crystal  space group  measured  method  result
antiperovskite Ti3InC  Pm-3m  -  RPBE  DOS within ~0.2 eV of EF 0.663 states/eV per atom
monoclinic TaWAl6  C2/m  -  PET-MAD-S 1.6 (machine-learned potential)  heat of formation -0.30 eV atom⁻¹
hexagonal Ni2NBr  P-6m2  -  r2SCAN meta-GGA  DOS within ~0.2 eV of EF 0.476 states/eV per atom; ⟨vF⟩ 1.503 10⁵ m/s; DOS spin polarization near EF -44.26 %; max. atomic spin moment ms 1.461 Bohr magnetons
cubic ZrO2  Fm-3m  ZrO2 (monoclinic, P21/c): smallest direct gap = 5.3 eV (electron energy loss spectroscopy)  DFT-LDA  computed Eg (direct) 3.833 eV